{"compound": "Br6K2V", "space_group": "Fm-3m", "method": "PET-OMat-S (machine-learned potential)", "bulk modulus [GPa]": 12}
{"compound": "Cu2MgS4Ti", "space_group": "I-4", "method": "PET-OMat-S+D3(BJ) (machine-learned potential)", "bulk modulus [GPa]": 81}
{"compound": "B4C4LiNa3", "space_group": "P-6m2", "method": "GAM", "bulk modulus [GPa]": 137}
{"compound": "Mg2NbPd3", "space_group": "P4/mmm", "method": "PBEsol", "bulk modulus [GPa]": 132}
{"compound": "chalcopyrite CuAlSe2", "space_group": "I-42d", "method": "PBEsol", "bulk modulus [GPa]": 73, "observed": "bulk modulus = 84 GPa (chalcopyrite)"}
{"compound": "NaAg3ZrSe4", "space_group": "P-43m", "method": "r²SCAN", "bulk modulus [GPa]": 32}
{"compound": "AgNRhSr2", "space_group": "P4/mmm", "method": "PBEsol", "bulk modulus [GPa]": 71}
{"compound": "Cs2CdSbH", "space_group": "P21/m", "method": "PET-OMat-S (machine-learned potential)", "bulk modulus [GPa]": 11}
{"compound": "Ag5Al4", "space_group": "I4/mmm", "method": "EAM (force field)", "bulk modulus [GPa]": 107}
{"compound": "CaGePt", "space_group": "P2_13", "method": "HSE06", "bulk modulus [GPa]": 79}
{"compound": "Ag8Sn3", "space_group": "C2/m", "method": "PBEsol", "bulk modulus [GPa]": 96}
{"compound": "CdSb2", "space_group": "P-3m1", "method": "PET-MAD-S 1.6 (machine-learned potential)", "bulk modulus [GPa]": 42}
{"compound": "InNTiY2", "space_group": "P4/mmm", "method": "PBEsol", "bulk modulus [GPa]": 105}
{"compound": "Cu2PtRh", "space_group": "R3m", "method": "PBEsol", "bulk modulus [GPa]": 226}
{"compound": "AlGa4Sb5", "space_group": "I-4", "method": "PBEsol", "bulk modulus [GPa]": 52}
{"compound": "BInN2", "space_group": "I-42d", "method": "SevenNet-0+D3(BJ) (machine-learned potential)", "bulk modulus [GPa]": 212}
{"compound": "C4GeS2SiTi8", "space_group": "Imm2", "method": "SevenNet-l3i5 (machine-learned potential)", "bulk modulus [GPa]": 155}
{"compound": "Au3Hf2", "space_group": "P4/nmm", "method": "PET-OMat-S (machine-learned potential)", "bulk modulus [GPa]": 147}
{"compound": "Ag3AuHg4S4", "space_group": "P-1", "method": "PBEsol", "remark": "doubtful: it relaxed to a cell whose proportions differ from the given one's by over 8%", "bulk modulus [GPa]": 32}
{"compound": "MgCdTe2", "space_group": "Cm", "method": "r²SCAN", "bulk modulus [GPa]": 39}
{"compound": "Ag3Au3Cu2In6Ni", "space_group": "R3", "method": "PET-OMat-S (machine-learned potential)", "bulk modulus [GPa]": 77}
{"compound": "GeLa4Si3Zn4", "space_group": "Imm2", "method": "PET-OMAD-S (machine-learned potential)", "bulk modulus [GPa]": 76}
{"compound": "Co4Rh", "space_group": "R-3m", "method": "PBEsol", "bulk modulus [GPa]": 237}
{"compound": "L12 triiron aluminide", "method": "PBEsol", "bulk modulus [GPa]": 180, "observed": "Fe3Al (Fm-3m): bulk modulus = 147 GPa (sound velocities)"}
{"compound": "GaMnV", "space_group": "I4mm", "method": "r²SCAN", "bulk modulus [GPa]": 198}
{"compound": "BaCaZn", "space_group": "I4mm", "method": "PET-OMAD-S (machine-learned potential)", "bulk modulus [GPa]": 19}
{"compound": "AlH6K2Li", "space_group": "Fm-3m", "method": "HSE06", "bulk modulus [GPa]": 32}
{"compound": "Hg2MgSe4Zn", "space_group": "I-4", "method": "WC", "bulk modulus [GPa]": 54}
{"compound": "GeSiSn3", "space_group": "R3m", "method": "PET-OMAD-S (machine-learned potential)", "bulk modulus [GPa]": 49}
{"compound": "RbCaBrI2", "space_group": "P21/m", "method": "PBEsol", "bulk modulus [GPa]": 11}
{"compound": "AgAsLi2S3Se", "space_group": "Cm", "method": "PBEsol", "bulk modulus [GPa]": 39}
{"compound": "Al5P2Sb3", "space_group": "I-4m2", "method": "PBEsol", "bulk modulus [GPa]": 64}